Calculated properties

Q: What does GGA-PBEsol give for the point defect Cu$_{\mathrm{Al}}^{0}$ in tetragonal AlCu intermetallic (P4/mmm) (Cu-rich environment, 32 atoms per supercell)?
A: The formation energy is -0.7 eV.

Q: What does HSE06@PBE give for the (100) facet of tetragonal ordered AlP$_{0.2}$As$_{0.8}$ (I$\bar{4}$) (4.5 Å slab)?
A: The calculated minimum direct band gap is 1.298 eV.

Task: estimate the PBE0@PBE result for the (100) facet of orthorhombic ordered CdSe$_{0.5}$Te$_{0.5}$ (Pmn2$_1$) (8.9 Å slab).
Answer: E$_{vac}$ − E$_{CBM}$ 3.5 eV

Q: What does r2SCAN meta-GGA give for the (010) facet of baddeleyite (zirconium oxide) (7.9 Å slab)?
A: The ionization potential (IP) is 3.8 eV.

Task: estimate the DFT-LDA result for the (001) facet of ullmannite (nickel antimonide sulfide) (5.9 Å slab).
Answer: work function 4.8 eV

Q: What does GGA-PBE give for orthorhombic YAlO$_3$ (yttrium monoaluminate) (Imma)?
A: The V/N is 10 Å3/atom.
Experimentally, YAlO3 (P63/mmc) has a volume of 12.34 Å³/atom (diffraction).

Q: What does MACE-MPA-0 (machine-learned potential) give for the (10$\bar{1}$0) facet of delafossite copper scandium oxide (R$\bar{3}$m) (3.7 Å slab)?
A: The surface energy σ is 1.8 J m-2.

Task: estimate the GGA-PBE result for the point defect Li$_{\mathrm{Sn}}$ in rhombohedral PbSnSSe (R3m) (Li doping level: 14.3%).
Answer: unit cell dimension a 4.240 Å, c 20.66 Å, mean dopant-site bond length (CN = 6) 2.915 Å and relative change in volume per atom -2.690 %

Task: estimate the DFT-LDA result for the (001) facet of monoclinic Ni$_3$Sn$_2$Bi$_2$ intermetallic (C2/m) (15.6 Å slab).
Answer: surface energy σ 0.8 J m-2

Q: What does GGA-PBEsol give for orthorhombic Ga$_3$PAs$_2$ (Imm2)?
A: The calculated bandgap is 0.9 eV.

Q: What does PBE+D3(BJ) give for Bi substituting for Si in ZnSiN2 (P3m1) (under +1.2% of biaxial strain in the (0001) plane (on the ordered crystal's own axes), 1 in 9) (remark: doubtful: it includes the strain energy of another functional's geometry)?
A: The substitutional energy is 3.9 eV.

Q: What does GGA-PBE give for the (100) facet of tetragonal iron nickel thallium sulfide (FeNiTlS$_2$) (I$\bar{4}$m2) (3.7 Å slab) (remark: not the ground state)?
A: The mean density of states in a window of roughly ±0.2 eV centred on E$_F$ is 0.703 states/eV per atom, the spin polarisation in the vicinity of the Fermi level is -40.48 % and the maximum spin magnetic moment on a single atom is 2.025 μB.

Q: What does GGA-PBEsol give for a neutral Ga vacancy (next to 6 Ga and 6 Ge) in Ga3Ge2 (R-3m) (35-atom cell)?
A: The mean density of states in a window of roughly ±0.4 eV centred on E$_F$ is 0.430 states/eV per atom.

Task: estimate the AM05 result for the (110) surface of MnCoPdNi (Pmm2) (4.3 Å film).
Answer: work function 4.7 eV

Q: What does PBEsol0 give for the (010) facet of monoclinic In$_3$Ga$_3$Sb$_2$As$_4$ (Cm) (12.8 Å slab)?
A: The ionization potential (IP) is 5.3 eV.

Q: What does GGA-PBE give for the (111) facet of cubic AuGa$_2$ intermetallic (Fm$\bar{3}$m) (10.5 Å slab) (remark: doubtful: it includes the strain energy of another functional's geometry)?
A: The surface energy σ is 0.6 J m-2.

Q: What does DFT-LDA give for monoclinic palladium platinum cobalt oxide (PdPt$_2$Co$_3$O$_6$) (C2/m)?
A: The formation energy from the elements is -1.2 eV/atom.

Task: estimate the LDA+U result for a neutral O interstitial in Ba2CoO4 (Pnma) (28-atom cell) (remark: not the ground state).
Answer: total spin moment per cell 18 μB and maximum spin magnetic moment on a single atom 3.055 μB

Task: estimate the r2SCAN+D3(BJ) result for a sheet of BiSbI6 (R3) (1 layer).
Answer: calculated bandgap 2.6 eV

Task: estimate the BLYP result for cubic Sc$_2$ZnAl intermetallic (Fm$\bar{3}$m).
Answer: mean density of states in a window of roughly ±0.2 eV centred on E$_F$ 0.622 states/eV per atom and Fermi-surface average of v$_F$ 3.262 10⁵ m/s

Task: estimate the r2SCAN meta-GGA result for the (001) surface of ZrTi4N5 (I4/m) (4.3 Å film).
Answer: surface energy σ 1.5 J m-2

Task: estimate the MACE-MPA-0+D3(BJ) (machine-learned potential) result for an ultrathin sheet of monoclinic ordered GaTe$_{0.25}$Se$_{0.75}$ (Cm) (1 monolayer).
Answer: formation energy from the elements -0.5 eV/atom

Task: estimate the WC result for the point defect Zn$_{\mathrm{Ga}}$ (site 2 of 3) in rhombohedral gallium indium nitride (Ga$_5$InN$_6$) (R3) (Zn doping level: 20%) (remark: doubtful).
Answer: total spin moment per cell 0.000 μB and maximum spin magnetic moment on a single atom 0.000 μB

Q: What does r2SCAN meta-GGA give for the (100) facet of orthorhombic iridium platinum germanide (IrPtGe$_2$) (Pmn2$_1$) (7.4 Å slab)?
A: The surface energy σ is 1.6 J m-2.